PET-OMat-S (machine-learned potential) gives Ge5HfN8 [I-4] a minimum optical phonon frequency ω_min at the Γ point (imaginary modes negative) of 57.18 cm⁻¹. MACE-MPA-0 (machine-learned potential) predicts that ordered Sn0.5Ge1.5SiN4 [Pm] has a volume of 12.6 Å^3/atom. PBE gives BiGa2LaO6 [P4/mmm] (at 5 GPa) a volume change of -2.683 %. PBE predicts that GeSiSn [P3m1] (+2.4% axial strain in the [0001] direction) has an average DOS within approximately ±0.2 eV of the Fermi level of 0.054 states/eV per atom, a strain-induced change in total energy of 5.087 meV per atom and an axial stress under uniaxial loading (tensile positive) of 2.574 GPa. r²SCANh predicts that CdHgTe2 [P-4m2] has a calculated band gap of 0.63 eV. LDA gives In2O2BrI [P4mm] (on the lattice of Bi2O2BrI) a calculated band gap of 0.00 eV. GW (G0W0@PBE) predicts that cubic perovskite lead metastannate (Pmmm prior to relaxation) has a calculated band gap of 2.64 eV. When PbSnO3 (Fd-3m) is measured, the band gap is 2.8 eV (powder, UV-vis diffuse reflectance). PBE predicts that a sheet of GeSe2 (+0.8% biaxial strain in its plane) has an ionization potential (IP) of 5.91 eV.